rutile titanium(IV) oxide by DFT-PBEsol → V/N 10.3 Å^3/atom; vs experimental value: volume = 10.41 Å³/atom (diffraction)
monoclinic TaNb₃AsP₃(010) surface (space group Cm, No. 8), 5.0-Å-thick slab by DFT-PBEsol → γ_surf 2.86 J/m^2
rhombohedral BiSbSTe₂ (space group R3m, No. 160), 2D form, 2-layer stack by PBE+D3(BJ) → cleaving energy 0.45 J/m^2
hexagonal MoRu₃ (space group P6₃/mmc, No. 194), vanadium replacing molybdenum, 25% V doping by PW91 → electronic DOS in a window of about ±0.4 eV centered on the Fermi energy 1.035 states/eV per atom
rhombohedral ordered CoGe₀.₂₅Si₀.₇₅ (space group R3, No. 146), point defect Co_{Ge}⁰, 32-site supercell by DFT-PBEsol (remark: doubtful: the moment doesn't fit the electron count, so bands are partly filled on this k-mesh) → calculated ε(lowest unoccupied) − ε(highest occupied) 0.000 eV
monoclinic gallia(100) surface, 17.9-Å-thick slab by HSE06@PBE → ionization potential (IP) 8.39 eV
HfNb3N4 (space group Imm2), (100) surface, 6.0 Å film by DFT-PBE → average nearest-neighbor distance 2.085 Å, vertical distance between the film's topmost and bottommost nuclei 4.592 Å, smallest interatomic separation 2.002 Å
full-Heusler FeCo₂Ge, point defect Ni_{Co}, 1 out of 16 by SCAN (remark: doubtful: it includes the strain energy of another functional's geometry) → substitution energy 0.46 eV